Simulation summary

PBEsol predicts that Ti<sub>3</sub>MoSi<sub>3</sub>Ge [#6] has a ΔE<sub>f</sub> of -0.47 eV per atom.

PBEsol predicts that LaYAl<sub>2</sub>O<sub>6</sub> [#121] (biaxially strained by +0.8% in the (001) plane) has an atomic volume of 10.5 Å³/atom.

rSCAN gives fcc lanthanum [#225] a density of states within about 0.2 eV of the Fermi energy of 1.700 states/eV per atom and an average Fermi velocity of 4.175 10⁵ m/s.

PBEsol predicts that KTiSe<sub>2</sub> [#160] has an atomic volume of 23.0 Å³/atom.

r2SCAN predicts that MnCoPt<sub>3</sub>Ni<sub>3</sub> [#115] (biaxially strained by -2.25% in the (001) plane) has a magnetic moment per atom of 0.18 μ_B/atom.

LDA gives indium monosulfide (InS) [#216] (at a pressure of 1.5 GPa) an atomic volume of 28.0 Å³/atom. When InS (Pnnm) at ambient pressure is measured, the volume is 23.29 Å³/atom (diffraction).

PBE+U predicts that NaFe5Ta4O18 [Cm] has an atomic volume of 11.2 Å³/atom.

PBE predicts that YAl<sub>2</sub>Ge<sub>2</sub> [#164] has a density of states within about 0.2 eV of the Fermi energy of 0.312 states/eV per atom, a polarization-averaged intraband plasma energy of 4.657 eV, a free-carrier plasma energy in the ab plane of 5.544 eV, a ħω_p,c of 1.892 eV, an orientation-averaged ρλ product of 18.31 10⁻¹⁶ Ω m² and a (ρλ)_ab of 13.15 10⁻¹⁶ Ω m².